trigonal BLiTe$_{2}$ [P3m1] by SevenNet-l3i5 (machine-learned potential) → mean atomic volume 23.0 Å³ per atom
CsCl-type GaRu by DFT-LDA → mean atomic volume 13.1 Å³ per atom; vs experimental value: volume 13.64 Å³/atom (diffraction)
rutile niobium dioxide by vdW-DF2 → mean atomic volume 12.6 Å³ per atom; vs experimental value: NbO2 (I41/a): volume 11.68 Å³/atom (diffraction)
tetragonal tungsten disilicide [I4/mmm], biaxial ε$_{∥}$ = -0.8%, (001) plane by GGA-PBE → mean atomic volume 13.5 Å³ per atom; vs experimental value: unstrained WSi2 (I4/mmm): volume 13.48 Å³/atom (diffraction)
cubic FeNi$_{2}$O$_{4}$ [Fd-3m] by SevenNet-0 (machine-learned potential) → mean atomic volume 10.4 Å³ per atom
K2AgSbCl6 [Fm-3m] by PET-OMat-S (machine-learned potential) → mean atomic volume 30.6 Å³ per atom
Ti8Si7Ge [P2/m], -2.4% uniaxial strain along [100] by PET-OMAD-S (machine-learned potential) → mean atomic volume 14.2 Å³ per atom
rock-salt vanadium carbide, biaxial ε$_{∥}$ = -1.6%, (001) plane by GGA-PBE → mean atomic volume 8.8 Å³ per atom; vs experimental value: unstrained VC (Fm-3m): volume 9.14 Å³/atom (diffraction)